* orthorhombic AlMnSi2 (space group #63): r2SCAN meta-GGA (remark: the magnetic order is undecided) highest magnetic moment on any atom 2.68 Bohr magnetons, magnetic polarization J 0.49 T, magnitude of the spin polarization at the Fermi level 26 %, energetic preference for ferromagnetism over the lowest-lying alternative ordering 1 meV per magnetic atom
* orthorhombic Fe2F7 (space group #74): r2SCAN+U highest magnetic moment on any atom 4.10 Bohr magnetons, magnetic polarization J 0.09 T, energetic preference for ferromagnetism over the lowest-lying alternative ordering -52 meV per magnetic atom
* monoclinic Cu2O5S (space group #15): r2SCAN+U highest magnetic moment on any atom 0.70 Bohr magnetons, magnetic polarization J 0.00 T, energetic preference for ferromagnetism over the lowest-lying alternative ordering -12 meV per magnetic atom; vs measured: Cu2O5S (monoclinic dolerophanite, C2/m): ordered moment 0.86 μB (for Cu, 1.5 K, neutron powder diffraction); CuS0.5O2.5 (alloy, C2/m): saturation moment per atom 0.0575 μB (along b, 1.5 K, neutron diffraction)
* orthorhombic CoMo (space group #67): r2SCAN meta-GGA (remark: the magnetic order is undecided) highest magnetic moment on any atom 2.02 Bohr magnetons, magnetic polarization J 0.83 T, magnitude of the spin polarization at the Fermi level 39 %, energetic preference for ferromagnetism over the lowest-lying alternative ordering 2 meV per magnetic atom
* hexagonal Co7Mn3Dy2 (space group #187): r2SCAN meta-GGA (remark: 4f moments left out) highest magnetic moment on any atom 3.31 Bohr magnetons, magnetic polarization J 1.38 T, magnitude of the spin polarization at the Fermi level 50 %, energetic preference for ferromagnetism over the lowest-lying alternative ordering 83 meV per magnetic atom
* Fe6Rh2Pt (space group P-3m1): r2SCAN meta-GGA highest magnetic moment on any atom 3.26 Bohr magnetons, magnetic polarization J 2.06 T, magnitude of the spin polarization at the Fermi level 65 %, energetic preference for ferromagnetism over the lowest-lying alternative ordering 65 meV per magnetic atom
* triclinic Cu2TiO6Se (space group #2): r2SCAN+rVV10 (remark: the magnetic order is undecided) highest magnetic moment on any atom 0.67 Bohr magnetons, magnetic polarization J 0.19 T, energetic preference for ferromagnetism over the lowest-lying alternative ordering 0.0 meV per magnetic atom
* orthorhombic Mn5CP2 (space group #63): r2SCAN+rVV10 highest magnetic moment on any atom 3.22 Bohr magnetons, magnetic polarization J 0.00 T, magnitude of the spin polarization at the Fermi level 0.00 %